First-principles data

We ran PET-OMAD-S (machine-learned potential) on ordered Ge0.5Si2.5N4 (R-3m) and found that its average volume per atom is 8.6 A^3/atom. We ran DFT (PBEsol) on ordered Hf0.5Zr0.5O2 (R-3m) and found that its average volume per atom is 10.7 A^3/atom. Measurements on GeS (Pnma) find a volume of 20.48 Å³/atom (diffraction). When GeS (R3m) is calculated with DFT (PBE), the average volume per atom is 21.0 A^3/atom. As measured, NbC (Fm-3m) at ambient pressure has a volume of 11.16 Å³/atom (diffraction). When niobium carbide (F-43m) (at 10 GPa) is calculated with DFT (PBEsol), the average volume per atom is 13.3 A^3/atom.